{"compound": "HfZrC2", "space_group": "R-3m", "system": "+3% shear strain between [1-100] and [0001]", "method": "GGA-PBE", "density of states within about 0.2 eV of the Fermi level [states/eV per atom]": 0.146, "energy relative to the unstrained cell [meV/atom]": 6.599, "shear stress [GPa]": 5.548}
{"compound": "CdGeI4", "space_group": "#6", "system": "-0.75% [010] uniaxial strain", "method": "PBE+D3(BJ)", "calculated band gap [eV]": 1.77}
{"compound": "AuGaTe2", "space_group": "#164", "system": "constrained to the AuAlTe2 lattice", "method": "optB88-vdW", "calculated band gap [eV]": 0.00}
{"compound": "tetragonal AgI", "space_group": "#129", "method": "PBE+D3(BJ)", "lattice constant a [Å]": 4.391, "lattice constant c [Å]": 6.256, "density [g/cm³]": 6.463, "mean distance to the nearest neighbour [Å]": 2.893, "shortest distance from I to its first shell of neighbours [Å]": 2.893, "longest distance from I to its first shell of neighbours [Å]": 2.893, "measured": "AgI (phase not stated): density 5.68 g/cm³ (298 K)"}
{"compound": "rutile GeO2", "space_group": "P42/mnm", "method": "GGA-PBE", "remark": "without LO-TO splitting", "highest zone-center phonon [cm-1]": 786, "measured": "highest zone-centre phonon 873 cm⁻¹ (rutile-type, 300 K, micro-Raman spectroscopy)"}
{"compound": "A15 GeNb3", "system": "(110) plane strained biaxially by -2%", "method": "RPBE", "density of states within about 0.2 eV of the Fermi level [states/eV per atom]": 1.272}
{"compound": "InSbSe3", "space_group": "R3m", "method": "TPSS", "remark": "doubtful: it includes the strain energy of another functional's geometry", "formation energy [eV/atom]": -0.40}
{"compound": "Heusler CuRh2Sn", "space_group": "#225", "system": "(001) plane strained biaxially by +2.4%", "method": "GGA-PBE", "density [g/cm³]": 10.54, "mean distance to the nearest neighbour [Å]": 2.710, "shortest distance from Rh to its first shell of neighbours [Å]": 2.710, "longest distance from Rh to its first shell of neighbours [Å]": 2.710, "strain normal to the (001) plane [%]": -2.970}